DFT results

According to rev-vdW-DF2, BiSbAsTe₃SI [No. 160] has a ΔHf of -0.19 eV/atom. According to r2SCAN meta-GGA, ZnGaAsS [No. 25] has a ΔHf of -0.61 eV/atom. At the r2SCAN meta-GGA level, LaAu₃In₂ [No. 194] shows a ΔHf of -0.61 eV/atom. At the r2SCAN meta-GGA level, CaC₆ [No. 65] shows a ΔHf of -0.01 eV/atom. At the r2SCAN meta-GGA level, ScZr₂N₃ [No. 58] shows a ΔHf of -2.06 eV/atom. According to r2SCAN meta-GGA, α-MoB has a ΔHf of -0.53 eV/atom. Experimentally, it has a formation enthalpy of -103.9 kJ/mol (powder, 298 K). At the r2SCAN meta-GGA level, ordered ZnGa₀.₅Al₀.₅ [No. 123] shows a ΔHf of 0.07 eV/atom. According to r2SCAN meta-GGA, MgIn₃N₄ [No. 215] has a ΔHf of -0.07 eV/atom. At the r2SCAN meta-GGA level, Cu₂AgSi₃P₃S₃ [No. 157] shows a ΔHf of -0.36 eV/atom. According to r2SCAN meta-GGA, tetragonal Nb₅Ge₃ has a ΔHf of -0.54 eV/atom. At the r2SCAN meta-GGA level, Y₃Co₂B₂N₃ [No. 139] shows a ΔHf of -1.31 eV/atom. At the revTPSS level, TaPt₂ [No. 63] shows a ΔHf of -0.74 eV/atom.